Computed values

According to PBE, a 2D slab of ZrSnS4 (in the unit cell of ZrSnSe4) has a calculated VBM–CBM gap of 0.42 eV.
According to PET-MAD-S 1.6 (machine-learned potential), RuNiAl2 [P4/mmm] (-2% equibiaxial strain in (110)) has an atomic volume of 12.2 Å^3/atom.
According to PBEsol, Ce2CdHgO6 [R32] (+2.4% equibiaxial strain in (11-20)) has an a-axis lattice constant of 5.901 Å, a cell parameter along the c axis of 15.72 Å, a calculated density of 7.436 g/cm3, an average nearest-neighbor distance of 2.180 Å, a shortest O–neighbor distance in the first coordination shell of 2.147 Å and a distance from oxygen to the furthest atom in its first coordination sphere of 2.284 Å.
At the PBE level, TiHfCN [P4/mmm] ((001) biaxial strain, ε∥ = +1.5%, ε⊥ = 0) shows an electronic density of states near the Fermi level (within about 0.2 eV) of 0.302 states/eV per atom, a mean magnitude of the group velocity on the Fermi surface of 6.541 10⁵ m/s, a total energy per atom referenced to zero strain of 9.876 meV/atom and a direction-averaged in-plane stress σip (positive for tension) of 9.384 GPa.
At the revPBE level, Rb4PCl [P-6m2] (at 0.5 GPa) (remark: doubtful: the gap is so narrow that the bands may be crossed or inverted) shows a calculated smallest valence-to-conduction band gap at the same k-point of 0.379 eV.
According to PBEsol, Sn2SiGeO8 [Immm] (+2% equibiaxial strain in (001)) has a direction-averaged hole mass mh (harmonic mean) of 1.401 m0.
At the r2SCAN level, A15 Nb3Pt [Pm-3n] (+2% equibiaxial strain in (001)) shows an atomic volume of 17.7 Å^3/atom. In experiments on unstrained Nb3Pt (Pm-3n), the volume is 16.96 Å³/atom (diffraction).
At the PBE level, SnZnO2 [P3m1] (remark: doubtful: the gap is so narrow that the bands may be crossed or inverted) shows a calculated smallest valence-to-conduction band gap at the same k-point of 0.514 eV.
According to r2SCAN+D3(BJ), W2SSe3 [C2/m] (+1% equibiaxial strain in (100)) has an atomic volume of 20.2 Å^3/atom.
At the MACE-MPA-0 (machine-learned potential) level, Ni3Pd [R-3m] (remark: without LO-TO splitting) shows an ω_max(Γ) of 272 cm-1.
At the PET-OMat-S (machine-learned potential) level, TaVC2 [P3m1] shows a compression modulus of 197 GPa.
At the r2SCAN level, CrWO5 [P4/n] shows a maximum local spin moment of 2.290 μ_B.
According to TASK, CuAu-ordered InGaP2 [P-4m2] (uniaxial strain ε = +0.75% along [110]) has a calculated smallest valence-to-conduction band gap at the same k-point of 2.090 eV. Experimentally, unstrained Ga0.5In0.5P (alloy, F-43m) has a band gap of 1.9 eV (298 K, direct, random alloy (disordered Ga/In)).
At the PBEsol level, Al2PSb [R3m] (-0.8% equibiaxial strain in (0001)) (remark: without LO-TO splitting) shows an ω_max(Γ) of 416 cm-1.
At the PBE+D3(BJ) level, SnPd2Te4Se2 [P3m1] (in the unit cell of TiPd2Te4Se2) shows an average nearest-neighbor distance of 2.718 Å and a mean distance d_avg of the 6 nearest atoms from the Sn site of 2.983 Å.
At the LDA level, Ge2SbScTe5 [P3m1] shows a formation energy of -0.41 eV/atom.
According to LDA, Sc2Se2Te [R-3m] (remark: without LO-TO splitting) has an ω_max(Γ) of 276 cm-1.
At the PET-OMat-S (machine-learned potential) level, TiMoCoAl [Pmmm] (-3% equibiaxial strain in (010)) (remark: without LO-TO splitting) shows an ω_max(Γ) of 434 cm-1.
According to r2SCAN, VNbC2 [R-3m] has an atomic volume of 10.1 Å^3/atom.
According to PBE, ScGaO3 [C2/m] has a me* of 0.45 m0.
According to PBE, TiSiC2 [P63mc] has a me* of 0.70 m0.
At the r2SCAN+rVV10 level, CoAgInSb [Pmn2_1] shows an electronic density of states near the Fermi level (within about 0.2 eV) of 0.357 states/eV per atom, a spin polarization ratio near the Fermi energy of 2.75 % and a maximum local spin moment of 1.148 μ_B.
According to LDA, YPdSn [F-43m] has an atomic volume of 22.8 Å^3/atom.
According to r2SCAN+rVV10, SiC [P6_3/mmc] (remark: without LO-TO splitting) has an ω_max(Γ) of 1023 cm-1. Experimentally, SiC (3-layer polytype, F-43m) has a highest zone-centre phonon of 795 cm⁻¹ (Raman).
According to PBE, YAl2GaN4 [Cmmm] ((010) biaxial strain, ε∥ = +4.5%, ε⊥ = 0) has a me* of 0.15 m0.
At the PBE level, Ti2N2O [Cmc2_1] shows a formation energy of -1.84 eV/atom.
At the PBEsol level, In3GaP4 [P-43m] (-2% equibiaxial strain in (001)) shows a calculated smallest valence-to-conduction band gap at the same k-point of 0.805 eV. Experiment gives In0.75Ga0.25P (P63mc) a band gap of 1.6 eV (nanostructure, 10 K, photoluminescence assigned to band-to-band emission).
According to EAM (force field), Fe4Ni [Fmmm] has an atomic volume of 11.5 Å^3/atom.
According to PBE+D3(BJ), Cu2ZnCl6 [C2/m] has an electronic density of states near the Fermi level (within about 0.2 eV) of 0.558 states/eV per atom, a spin polarization ratio near the Fermi energy of -96.59 % and a maximum local spin moment of 0.513 μ_B.
At the optB88-vdW level, NbWS3Se [P3m1] (+2% biaxial strain in the (0001) plane, other dimensions held) shows an electronic density of states near the Fermi level (within about 0.2 eV) of 0.470 states/eV per atom.
According to r2SCAN, WV2 [Fd-3m] (in the unit cell of TaV2) has a compression modulus of 194 GPa.
According to r2SCAN, Sn3CO8 [C2] has a direction-averaged hole mass mh (harmonic mean) of 3.049 m0.